First-principles data

Calculations on 4Hb-TaS2 (-1% equibiaxial strain in (0001)) with r2SCAN+D3(BJ) (remark: without LO-TO splitting) yield an ω_max(Γ) of 403 1/cm. When unstrained TaS2 (2H, P63/mmc) is measured, the highest zone-centre phonon is 400 cm⁻¹ (Raman spectroscopy).
Calculations on Ba2Sr2Ti2Te7Se (P1) (at 2 GPa) with MACE-MPA-0+D3(BJ) (machine-learned potential) (remark: without LO-TO splitting) yield an ω_max(Γ) of 328 1/cm.
With DFT (PBEsol), we obtain for Rb2NaLiS2 (P-4m2) (on the lattice of K2NaLiS2) (remark: without LO-TO splitting) an ω_max(Γ) of 329 1/cm.
With r2SCAN meta-GGA, we obtain for CaScCu2Ge2 (P-3m1, No. 164) (remark: without LO-TO splitting) an ω_max(Γ) of 250 1/cm.